Zr2Ti2C3 (C2/m, monoclinic), shear strain of +4.5% between the [001] and [010] directions by SCAN+rVV10 → average DOS within approximately ±0.2 eV of the Fermi level 0.391 states/eV per atom
GaAl2Sb3 (P3m1, trigonal) by HSE → ΔEf -0.26 eV per atom
TaCo4Cu (F-43m, cubic) by GGA-PBEsol → length of lattice vector a 6.510 Å, D_calc 11.56 g/cm³, average distance from each atom to its closest neighbor 2.427 Å
ErNiGa5 (P4/mmm, tetragonal), using the ScNiGa5 cell parameters by r²SCAN → average DOS within approximately ±0.2 eV of the Fermi level 0.775 states/eV per atom, spin polarization P close to the Fermi level -64.64 %, VRH shear modulus G 58.07 GPa, polycrystalline Young's modulus (Hill) 148.8 GPa, elastic stiffness coefficient c11 222.7 GPa, elastic stiffness coefficient c12 37.25 GPa
rosiaite-type lead metaantimonate by PBE0@PBE → calculated electronic band gap 4.02 eV [experiment: band gap = 3.54 eV (powder, UV-vis diffuse reflectance)]
CoNi3 (I4/mmm, tetragonal), using the PtNi3 cell parameters by GGA-PBEsol → elastic stiffness coefficient c13 93.37 GPa, elastic stiffness coefficient c33 194.7 GPa, elastic stiffness coefficient c44 103.9 GPa, maximum atom-resolved spin moment 1.854 μ_B, Poisson's ratio (Voigt–Reuss–Hill average) 0.245 [experiment: unstrained CoNi3 (Fm-3m): ordered moment = 1.9 μB (for Co, neutron diffraction)]
La3AsS3 (P21/m) by r²SCAN → VRH shear modulus G 28.71 GPa, polycrystalline Young's modulus (Hill) 74.72 GPa, Poisson's ratio (Voigt–Reuss–Hill average) 0.301, longitudinal acoustic velocity (polycrystalline average) 4.596 km s⁻¹, transverse sound velocity vt of the polycrystalline aggregate 2.452 km s⁻¹
MnFeHfGa2 (I-4m2) by HSE → calculated electronic band gap 0.00 eV
CuPd4In (Cmmm, orthorhombic) by GGA-PBEsol → bulk modulus K 176 GPa
Ge5Si3C6 (Cm, monoclinic), -2% equibiaxial strain in (001) by r²SCAN → V/N 12.5 A^3/atom
Sn3P4 (P-43m), +0.8% biaxial strain in the (111) plane by DD-RSH-CAM → calculated minimum direct band gap 1.406 eV, median ħω of optical transitions 4.119 eV
Hf2Zr2C3O (R-3m, rhombohedral), under 15 GPa by TM → average DOS within approximately ±0.2 eV of the Fermi level 0.278 states/eV per atom
CdTaNi2 (P4/mmm) by GGA-PBEsol → ΔEf -0.14 eV per atom
Rh3Co13 (Cmm2, orthorhombic), +1% equibiaxial strain in (010) by SevenNet-0 (machine-learned potential) → V/N 11.5 A^3/atom
Pd7Cu (I4/mmm), on the lattice of Ag7Cu by rev-vdW-DF2 → average DOS within approximately ±0.2 eV of the Fermi level 1.802 states/eV per atom
Hg4Se3S (Cc, monoclinic) by rev-vdW-DF2 → median ħω of optical transitions 3.175 eV, energy relative to the Pm ordering -4.130 meV/atom, hole effective mass (harmonic mean over directions) 0.911 m0